Simulation summary

compound, space group, system, functional, remark, V/N [Å³ per atom], experimental value
GaAl2As3, P3m1, -, DFT (LDA), -, 22.3, -
half-Heusler TiCoSb, "F-43m, no. 216", -, DFT (LDA), -, 15.9, -
SiC, "P3m1, no. 156", -, DFT-PBE, -, 11.0, SiC (R3m): volume 10.35 Å³/atom (diffraction)
Zr2Ag, I4/mmm, -, DFT-PBE, -, 21.5, volume 21.08 Å³/atom (diffraction)
wurtzite AlN, -, biaxially strained by +2% in the (0001) plane, PET-OMat-S (machine-learned potential), -, 10.9, unstrained AlN (P63mc): volume 10.43 Å³/atom (diffraction)
NaCl-type InP, -, -, DFT-r2SCAN, -, 20.7, InP (F-43m): volume 25.03 Å³/atom (diffraction)
MgO, "Fm-3m, no. 225", biaxially strained by +2.4% in the (001) plane, PET-OMAD-S (machine-learned potential), -, 9.7, "unstrained MgO (Fm-3m): volume 9.31 Å³/atom (296 K, diffraction)"
cubic antiperovskite Ni3ZnN, -, -, MACE-MPA-0 (machine-learned potential), -, 10.7, -
BaCO3, "R3m, no. 160", +4.5% axial strain in the [0001] direction, PBE+D3(BJ), -, 15.6, unstrained BaCO3 (Pnma): volume 15.23 Å³/atom (diffraction)
hcp Zn, -, biaxially strained by +1.5% in the (11-20) plane, PET-MAD-S 1.6 (machine-learned potential), doubtful: it relaxed to a cell whose proportions differ from the given one's by over 8%, 15.5, unstrained Zn (P63/mmc): volume 15.21 Å³/atom (diffraction)
AlBN2, R3m, -, DFT (LDA), -, 8.0, -
HfSiC2, "R3m, no. 160", biaxially strained by -1.2% in the (0001) plane, DFT-r2SCAN, -, 12.9, -